Within DFT (r2SCAN), monoclinic Ac7Rh5 [#12] is found to have a volume of 30.8 Å³ per atom.
Within DFT (r2SCAN), tetragonal CuIn31O32 [#107] is found to have a volume of 18.1 Å³ per atom.
Within DFT (r2SCAN), monoclinic ScTi4N6 [#12] is found to have a volume of 10.4 Å³ per atom.
olivine-type Mn2SiS4 [#62] was studied in DFT (r2SCAN), where its volume equals 19.7 Å³ per atom. When it is measured, the volume is 20.00 Å³/atom (diffraction).
Within DFT (r2SCAN), monoclinic Ni2MnTe3 [#11] is found to have a volume of 23.4 Å³ per atom.
chalcopyrite BeSnAs2 was studied in HSE06+D3, where its volume equals 21.2 Å³ per atom.
orthorhombic Mg7Cd24BeTe32 [#42] was studied in HSEsol, where its volume equals 33.3 Å³ per atom.
scheelite SrWO4 [I41/a] was studied in DFT (r2SCAN), where its volume equals 14.7 Å³ per atom.
Within hybrid DFT (HSE06), monoclinic ZnGeAsP [#9] is found to have a volume of 21.4 Å³ per atom.
Within r²SCAN0, monoclinic Ba15LuHf16O48 [#8] is found to have a volume of 14.4 Å³ per atom.
CoZr31N32 [Pm-3m] was studied in DFT (r2SCAN), where its volume equals 12.0 Å³ per atom.
tetragonal Mo8Cr [#139] was studied in DFT (r2SCAN), where its volume equals 15.3 Å³ per atom.
Within DFT (r2SCAN), orthorhombic Y4Ni3Zn [#25] is found to have a volume of 20.8 Å³ per atom.
Within DFT (r2SCAN), trigonal K2Cd3SiP4 [#164] is found to have a volume of 24.5 Å³ per atom.
Within r²SCAN+U, Ruddlesden-Popper Sr3Fe2O6 [#139] is found to have a volume of 13.8 Å³ per atom.
orthorhombic TiNbB3 [#63] was studied in DFT (r2SCAN), where its volume equals 9.7 Å³ per atom.
Within revTPSS, orthorhombic Ca4Pd3Cu [#25] is found to have a volume of 23.0 Å³ per atom.
Within DFT (r2SCAN), tennantite (Cu12As4S13) is found to have a volume of 18.0 Å³ per atom. As measured, Cu12As4S13 (I-43m) has a volume of 18.24 Å³/atom (diffraction).
Within DFT (r2SCAN), Dy2InSi2 [Pbam] is found to have a volume of 21.8 Å³ per atom.
tetragonal CuCd4Se5 [#119] was studied in r²SCAN+rVV10, where its volume equals 26.5 Å³ per atom.
monoclinic ordered Sn0.5Ge0.5Te [#6] was studied in r²SCAN+rVV10, where its volume equals 30.1 Å³ per atom.
Within hybrid DFT (HSE06), tetragonal Zn2SiTe4 [#82] is found to have a volume of 29.8 Å³ per atom.
Ag4TeSe5 [P1] was studied in DFT (r2SCAN), where its volume equals 26.3 Å³ per atom.
orthorhombic CaNiIn4 [#63] was studied in r²SCAN+rVV10, where its volume equals 22.0 Å³ per atom. When it is measured, the volume is 22.13 Å³/atom (diffraction).
Within DFT (r2SCAN), Cs4BaCl6 [R-3c] is found to have a volume of 40.3 Å³ per atom.
CaAg5In [Pnma] was studied in DFT (r2SCAN), where its volume equals 20.5 Å³ per atom.
monoclinic K2Tc3S6 [#15] was studied in r²SCAN+rVV10, where its volume equals 21.3 Å³ per atom.
Within r²SCAN+rVV10, trigonal AgGe2Te3 [#164] is found to have a volume of 25.2 Å³ per atom.
Within hybrid DFT (HSE06), AcNbO4 [I41/a] is found to have a volume of 15.2 Å³ per atom.
Within DFT (r2SCAN), cubic MgPdSn [#216] is found to have a volume of 20.8 Å³ per atom.
O3-NaRhO2 [#166] was studied in DFT (r2SCAN), where its volume equals 10.7 Å³ per atom. Experimentally, it has a volume of 10.75 Å³/atom (diffraction).
LiAgSiF6 [P-31c] was studied in r²SCAN+rVV10, where its volume equals 12.1 Å³ per atom.